DFT results

DFT-PBEsol run on HfTiN2O (I4mm, no. 107), -1.6% isotropic strain within the (110) plane finished: average volume per atom = 15 Å^3/atom
r2SCAN+SOC run on ordered GaP0.8Sb0.2 (R3m, no. 160) finished: average volume per atom = 22 Å^3/atom
DFT-r2SCAN run on hafnium monoboride (Cmcm, no. 63) finished: average volume per atom = 13 Å^3/atom
DFT-r2SCAN run on intermetallic CaMgAg4 (F-43m, no. 216) finished: average volume per atom = 21 Å^3/atom
DFT-HSE06 run on TiMo2TaSi4 (Pmm2), -1.5% uniaxial strain along [010] finished: average volume per atom = 15 Å^3/atom
r2SCANh run on AgInTe2O8 (C2/m, no. 12), +3% isotropic strain within the (001) plane (remark: doubtful: it relaxed to a cell whose proportions differ from the given one's by over 8%) finished: average volume per atom = 16 Å^3/atom
DFT-HSE06 run on intermetallic TiV2Cr (P4/mmm, no. 123) finished: average volume per atom = 14 Å^3/atom
DFT-PBEsol run on Ga3AsSb2 (P3m1, no. 156), at a pressure of 6 GPa finished: average volume per atom = 24 Å^3/atom
PET-OMAD-S (machine-learned potential) run on Cu3SbS4 (P-43m, no. 215) finished: average volume per atom = 19 Å^3/atom [measured: Cu3SbS4 (I-42m): volume = 19.55 Å³/atom (diffraction)]
DFT-r2SCAN run on intermetallic Au2PtIn (I4/mmm, no. 139) finished: average volume per atom = 18 Å^3/atom
r2SCAN+D3(BJ) run on calcium gold telluride CaAu2Te2 (P-3m1, no. 164) finished: average volume per atom = 28 Å^3/atom
DFT-HSE06 run on CdBe3Te4 (Pmm2) finished: average volume per atom = 25 Å^3/atom
DFT-PBEsol run on Mg2HgSTe2 (Imm2, no. 44) finished: average volume per atom = 30 Å^3/atom
vdW-DF-cx run on yttrium nitride Y3N (R-3c, no. 167) finished: average volume per atom = 23 Å^3/atom
DFT-PBEsol run on intermetallic SrMgAg2Al2 (C2/m, no. 12) finished: average volume per atom = 22 Å^3/atom
r2SCAN+D3(BJ) run on sulfur (C2221, no. 20) finished: average volume per atom = 25 Å^3/atom [measured: S (Fddd): volume = 25.52 Å³/atom (diffraction)]